Calculated properties

| formula | symmetry | system | theory | volume [Å3/atom] | experiment |
|---|---|---|---|---|---|
| ZnMoO4 (zinc molybdate) | C2/m, no. 12 | - | r2SCAN+U | 13.4 | ZnMoO4 (P-1): volume 14.27 Å³/atom (diffraction) |
| MnZr3(P2O7)4 | P1 | - | HSEsol | 13.8 | - |
| Ag2AlBSe4 | I-4, no. 82 | - | DFT (r2SCAN) | 21.9 | - |
| Sn2Sb2Se5 | Pnma, no. 62 | - | r2SCAN+rVV10 | 27.5 | - |
| ScHf2Ir3 | P4/mmm | - | DFT (r2SCAN) | 17.1 | - |
| Pt4Zn3Al | I4/mmm, no. 139 | - | DFT (r2SCAN) | 14.2 | - |
| Cu8H | Fm-3m, no. 225 | no spin | DFT (r2SCAN) | 10.5 | - |
| Rb2CdSiSe4 | I-42m, no. 121 | - | r2SCAN+rVV10 | 28.6 | - |
| Ba3SnN | P4/mmm, no. 123 | - | DFT (r2SCAN) | 34.0 | - |
| bct Sn | I4/mmm | - | DFT (r2SCAN) | 27.3 | volume 29.51 Å³/atom (diffraction) |
| Cu16MnFe8Si7Se32 | C2, no. 5 | - | DFT (r2SCAN) | 21.1 | - |
| Ti5Cu3 | P4/mmm | - | r2SCAN+rVV10 | 14.9 | - |